Simulation summary

## HfTiSnO₆ [P312], at 3 GPa
DFT-PBEsol results
lowest zone-center optical phonon frequency (negative if imaginary): 63.47 cm-1
mean high-frequency relative permittivity: 5.594
isotropically averaged refractive index n(λ → ∞): 2.365
extraordinary minus ordinary refractive index: -0.225

## Na₂GeSeTe [P2₁/m]
vdW-DF-cx results
me*: 0.26 m0

## V₆CN₂ [P3̄1m]
r²SCAN+SOC results
E_form: -0.9 eV atom⁻¹

## YPt₂Ge₂ [I4/mmm]
OFR2 results
E_form: -0.8 eV atom⁻¹

## CsGeSbI₆ [P312], at 1 GPa
MACE-MPA-0 (machine-learned potential) results
mean atomic volume: 47 Å^3/atom

## SrMg₂H₆ [P4/mmm]
N12 results
lowest zone-center optical phonon frequency (negative if imaginary): 167.7 cm-1
mean high-frequency relative permittivity: 3.656
isotropically averaged refractive index n(λ → ∞): 1.912
extraordinary minus ordinary refractive index: -0.129

## brookite (TiO₂)
r²SCAN0 results
mean atomic volume: 10 Å^3/atom
experimental value: volume 10.72 Å³/atom (diffraction)

## Co2FeSi [Fm-3m]
DFT (LDA) results
magnetic moment per atom: 1.2 Bohr magnetons per atom
experimental value: saturation moment per atom 1.5 μB (L2_1, ordered bulk samples)